SCAN+rVV10 predicts that SrZnYTaO6 (space group F-43m) has an atomic volume of 12.4 Å³/atom.
DFT (PBEsol) predicts that MgCr3VS8 (space group R3m) has an atomic volume of 17.9 Å³/atom.
MACE-MPA-0 (machine-learned potential) gives Ga2SiO5 (space group Pnma) (pressure: 9 GPa) an atomic volume of 11.0 Å³/atom.
DFT (r2SCAN) predicts that CoAlGe (space group P4/nmm) has an atomic volume of 14.6 Å³/atom.
SevenNet-l3i5 (machine-learned potential) gives MgHg2Zn3Te6 (space group P3m1) (under biaxial strain of -2.4% in the (10-10) plane) an atomic volume of 32.1 Å³/atom.
MACE-MPA-0 (machine-learned potential) predicts that YbCoIn5 (space group P4/mmm) has an atomic volume of 23.0 Å³/atom. In the lab, it shows a volume of 22.07 Å³/atom (diffraction).
PET-OMat-S (machine-learned potential) gives Zr2IrSi2 (space group Immm) an atomic volume of 16.9 Å³/atom.
hybrid DFT (HSE06) gives ordered PbSe0.5S1.5 (space group Pma2) an atomic volume of 24.5 Å³/atom.